When the (100) surface of MoPd2 [Cmcm] (16.4 Å film) is calculated with HSE06 hybrid DFT (remark: doubtful: it includes the strain energy of another functional's geometry), the surface energy is 2.30 J/m2. When a (111) film of Fr2PtI6 (about 13 Å thick (on the ordered crystal's own axes), with Rb for the outermost Fr) is calculated with HSE12, the calculated smallest direct gap is 1.849 eV. When the (100) surface plane of monoclinic Zn₂VO₄ (zinc vanadium oxide) [C2/m] (d_slab = 15.2 Å) is calculated with HSE06 hybrid DFT (remark: doubtful: it includes the strain energy of another functional's geometry), the surface energy is 0.52 J/m2. We ran r²SCAN+rVV10 on a neutral C interstitial defect in monoclinic Zr₄NiS₈ (zirconium nickel sulfide) [C2/m] (26 atoms per supercell) and found that its density of states within about 0.4 eV of the Fermi level is 0.356 states/eV per atom. When Cu3PS4 [P-43m] is calculated with r2SCAN meta-GGA, the lattice constant a is 5.160 Å. We ran MACE-MPA-0 (machine-learned potential) on a Nb dopant on a Sn site (next to 2 S and 4 Te) in monoclinic TiSn₃S₄Te₄ [C2] (1 out of 6) and found that its substitution energy is -1.33 eV. We ran MS2 on a Fe dopant on a Te site (6-fold site) in rhombohedral Te₄O₉ [R3̄] (1 out of 8) (remark: doubtful: the moment doesn't fit the electron count, so bands are partly filled on this k-mesh) and found that its net spin moment of the cell is 3.556 μB and its largest spin moment on one atom is 2.222 μB. We ran r2SCAN meta-GGA on cubic Ba₃SiS₅ [P4̄3m] and found that its electron effective mass is 0.65 m_e. We ran DFT (PBEsol) on triclinic intermetallic Fe₄Co₆Ni₅Pd [P1] and found that its volume is 10.9 Å³/atom. We ran SevenNet-l3i5 (machine-learned potential) on tetragonal intermetallic V₅CrPd₂ [P4̄m2] and found that its volume is 13.8 Å³/atom. We ran SCAN on a Bi dopant on a S site in trigonal Cd₃STe₂ [P3m1] (1 out of 4) (remark: doubtful) and found that its net spin moment of the cell is 0.008 μB and its largest spin moment on one atom is 0.001 μB. We ran r2SCAN meta-GGA on RaSb2O6 [C2/m] and found that its electron effective mass is 0.39 m_e. When a slab model of the (101̄0) surface of CrPdP (chromium palladium phosphide) (ca. 11 Å thick, outermost chromium exchanged for tungsten) is calculated with rev-vdW-DF2, the density of states within about 0.2 eV of the Fermi level is 0.624 states/eV per atom, the spin polarisation near the Fermi level is 20.23 % and the largest spin moment on one atom is 2.933 μB. We ran v2-sregTM on the (112̄0) surface plane of hexagonal Mn₂AsSb [P6̄m2] (d_slab = 5.6 Å) and found that its density of states within about 0.2 eV of the Fermi level is 0.579 states/eV per atom, its spin polarisation near the Fermi level is 6.83 % and its largest spin moment on one atom is 3.738 μB. When neutral antisite Ni on the Al sublattice (next to 6 Al, 4 Mo and 2 Ni) in orthorhombic intermetallic TiMoNi₂Al₄ [Pmm2] (32 atoms per supercell) is calculated with DFT (PBEsol), the density of states within about 0.4 eV of the Fermi level is 0.686 states/eV per atom, the spin polarisation near the Fermi level is 2.20 %, the net spin moment of the cell is 0.802 μB and the largest spin moment on one atom is 0.181 μB. We ran SevenNet-0 (machine-learned potential) on Ge substituting for Si in Sc2SiS [Cmcm] (1 in 8) and found that its substitution energy is 0.05 eV. We ran r2SCAN meta-GGA on a Fe dopant on a Hf site (6-fold site) in tetragonal Hf₃Si₂ (hafnium silicide) [P4/mbm] (1 out of 18) and found that its density of states within about 0.4 eV of the Fermi level is 0.569 states/eV per atom, its spin polarisation near the Fermi level is -0.20 %, its net spin moment of the cell is 2.007 μB and its largest spin moment on one atom is 2.916 μB. When the (100) surface plane of tetragonal intermetallic Ta₂Co₂Al [P4/mbm] (d_slab = 10.2 Å) is calculated with DFT (PBEsol), the work function is 4.25 eV. When triclinic BaSr₃Sn₂Te₆ (barium strontium tin telluride) [P1] is calculated with HSE06 hybrid DFT, the mean distance from Sr to its 6 nearest neighbours is 3.357 Å. We ran r2SCAN meta-GGA on a neutral Mo vacancy defect (next to 6 Mo and 6 Pt) in tetragonal intermetallic Mo₅Pt₄ [I4/mmm] (27 atoms per supercell) and found that its mean outward shift of the defect site's first shell of neighbours is -0.002 Å and its largest shift of a host atom is 0.178 Å. In the lab, SrMoO4 (I41/a) shows a volume of 14.55 Å³/atom (diffraction). When SrMoO4 [Cmcm] is calculated with DFT (PBEsol), the volume is 16.3 Å³/atom. When orthorhombic intermetallic Ca₆Pt₅Ag [Cmmm] is calculated with DFT (PBEsol) (remark: without LO-TO splitting), the highest zone-center phonon is 264 cm-1. We ran DFT (PBEsol) on tetragonal intermetallic Fe₇Co₅Pd₂ [P4/mmm] and found that its bulk modulus is 208 GPa. We ran DFT-LDA on an atomically thin sheet of monoclinic CaMnCl₄ (calcium manganese chloride) [P2/m] (1-layer slab) and found that its magnetic moment is 0.83 μB/atom. When the (110) surface of Li2SiO3 [Cmc21] (4.7 Å film) is calculated with PBE0@PBE, the electron affinity is 1.13 eV. We ran MVS on monoclinic PtPd₃P (platinum palladium phosphide) [C2/m] and found that its density of states within about 0.2 eV of the Fermi level is 0.402 states/eV per atom. When monoclinic intermetallic Ta₄NbFe [C2/m] is calculated with r2SCAN meta-GGA, the density of states within about 0.4 eV of the Fermi level is 0.885 states/eV per atom, the spin polarisation near the Fermi level is -3.90 %, the shear modulus (Hill average) is 64.52 GPa, the Young's modulus (Hill average) is 173.8 GPa, the largest spin moment on one atom is 1.625 μB and the energy of mixing from Ta5Fe and Nb5Fe in the C2/m structure is -16.70 meV/atom. We ran HISS on tetragonal intermetallic Pt₉Sn₂Bi [P4/mmm] and found that its density of states within about 0.4 eV of the Fermi level is 0.286 states/eV per atom. We ran r2SCAN meta-GGA on the (101̄0) surface plane of hexagonal W₂Fe₃P (tungsten iron phosphide) [P6₃/mmc] (d_slab = 12.3 Å) and found that its mean distance to the nearest neighbour is 2.429 Å, its distance between the film's outermost nuclei is 11.20 Å and its shortest distance between two atoms is 2.268 Å. When cubic Ga₃BN₄ [P4̄3m] is calculated with PBEsol+D3, the volume is 10.0 Å³/atom. We ran DFT-LDA on the (010) surface of In5NP3As [Cm] (8.1 Å film) and found that its ionization potential is 5.37 eV. When an atomically thin sheet of rhombohedral nickel(II) selenide (NiSe) [R3̄m] (1-layer slab) is calculated with MACE-MPA-0 (machine-learned potential) (remark: doubtful: it includes the strain energy of another functional's geometry), the formation energy is -0.26 eV/atom.